First-principles data

| Formula | Symmetry | Case | Method | Remark | Result | measured |
|---|---|---|---|---|---|---|
| Y$_{2}$ScGaN$_{4}$ | I4/mmm | - | SevenNet-l3i5 (machine-learned potential) | without LO-TO splitting | highest phonon wavenumber at q = 0 (without LO–TO splitting) 555 1/cm | - |
| SnSi$_{3}$CGe$_{3}$ | Cm | -0.75% biaxial strain in the (010) plane | GFN1-xTB (tight binding) | - | mean atomic volume 20.1 Å³ per atom | - |
| cubic ZrAl$_{3}$ | - | - | PW91 | - | average DOS within approximately ±0.2 eV of the Fermi level 0.458 states/eV per atom | - |
| lanarkite-type Pb$_{2}$MoO$_{5}$ | - | +1% uniaxial strain along [010] | LAK | - | calculated energy band gap 3.12 eV | unstrained Pb2MoO5 (C2/m): band gap 4.25 eV (single crystal, optical absorption edge) |
| KMgLuH$_{6}$ | P3m1 | - | SevenNet-0 (machine-learned potential) | doubtful: it relaxed to a cell whose proportions differ from the given one's by over 8% | frequency of the lowest Γ-point optical mode (negative values denote imaginary frequencies) -708.0 1/cm | - |
| Li$_{2}$NiH$_{4}$ | I4/mmm | - | DFT-PBEsol | - | m$_{e}$* 0.41 m₀ | - |
| GeHg2SnO5 | P3m1 | - | revPBE+D3(BJ) | - | mean atomic volume 14.4 Å³ per atom | - |
| NbSeTe | R3m | - | DFT (LDA) | - | formation energy -0.66 eV/atom | - |
| Ca$_{2}$BiTaO$_{6}$ | I4/m | - | DFT (r2SCAN) | - | calculated energy band gap 2.75 eV | - |
| Mg$_{2}$SSe | R3m | - | PBE+D3(BJ) | - | calculated minimum vertical band gap 2.793 eV | - |
| PbSn | I-4m2 | - | PET-OMat-S (machine-learned potential) | - | mean atomic volume 30.7 Å³ per atom | - |
| Ge$_{5}$HfN$_{8}$ | I$\bar{4}$ | - | DFT-PBEsol | - | m$_{e}$* 0.20 m₀ | - |
| CdB$_{4}$Ge | Pmmm | on the lattice of CdB4Si | DFT (r2SCAN) | - | avg. NN distance r$_{NN}$ 2.036 Å; average of the 12 shortest interatomic distances from the Ge site 2.566 Å | - |
| Sr$_{2}$HfPbO$_{6}$ | Fm$\bar{3}$m | - | MACE-MPA-0 (machine-learned potential) | - | shear modulus (VRH average) 74.54 GPa; E$_{Hill}$ 190.6 GPa; stiffness matrix element C11 271.3 GPa; stiffness matrix element C12 79.66 GPa; stiffness matrix element C44 62.97 GPa; ν$_{VRH}$ 0.279 | - |
| Pb4HgSnTe6 | #164 | - | DFT-PBE | - | formation energy -0.31 eV/atom | - |
| TiMoSe$_{4}$ | P$\bar{6}$m2 | +1% uniaxial strain along [0001] | PBE+rVV10L | doubtful | average DOS within approximately ±0.2 eV of the Fermi level 0.233 states/eV per atom | - |